Formula; Space group; System; Method; Remark; Volume [Å^3/atom]; observed
Sb; Pm-3m; -; DFT-PBE; -; 30.2; volume = 31.55 Å³/atom (diffraction)
gallium indium aluminum phosphide (Ga2InAlP4); P3m1, trigonal; P3m1 order with 10% unlike pairs; PET-OMat-S (machine-learned potential); -; 22.2; -
palladium indium selenide (Pd8In2Se); P4/mmm, tetragonal; -; PET-OMat-S (machine-learned potential); -; 16.7; -
GeS; P6_3/mmc, hexagonal; -; PET-MAD-S 1.6 (machine-learned potential); -; 20.1; GeS (Pnma): volume = 20.54 Å³/atom (diffraction)
ordered Ga0.625Al0.375N; Cm, monoclinic; +2.4% biaxial strain in the (001) plane; MACE-MPA-0 (machine-learned potential); -; 11.8; -
cesium iodide (CsI); Fm-3m, cubic; +1.5% biaxial strain in the (001) plane; DFT-PBE; -; 62.3; unstrained CsI (Pm-3m): volume = 47.62 Å³/atom (diffraction)
Al2AsSb; P-4m2; -; PET-MAD-S 1.6 (machine-learned potential); -; 20.8; -
Cu3TaSe2S2; Cmm2; +1% biaxial strain in the (001) plane; DFT-PBE; -; 22.8; -
gallium fluoride (GaF3); R-3c, rhombohedral; -; PET-OMat-S+D3(BJ) (machine-learned potential); -; 11.9; volume = 11.77 Å³/atom (293 K, diffraction)
platinum mercury telluride (Pt2HgTe3); P-3m1, trigonal; -2% biaxial strain in the (0001) plane; DFT-r2SCAN; -; 25.0; -
Al5PAs3Sb; Imm2, orthorhombic; +1.2% biaxial strain in the (001) plane; DFT-PBE; -; 24.5; -
InGaP2; P3m1; P3m1 order with 50% unlike pairs; DFT (LDA); -; 22.1; -
ordered Ir2Si0.5Ge0.5; P-6m2, hexagonal; -; DFT-PBEsol; -; 13.9; -
InNO3; R3m, rhombohedral; -; SevenNet-0 (machine-learned potential); doubtful: it relaxed to a cell whose proportions differ from the given one's by over 8%; 17.0; -
terbium rhodium silicide (TbRhSi3); I4mm, tetragonal; +1.5% biaxial strain in the (001) plane; CHGNet 0.3.0 (machine-learned potential); -; 17.2; -
RbBa4Sb3O; I4/mcm, tetragonal; -1% biaxial strain in the (001) plane; DFT-PBE; -; 37.4; -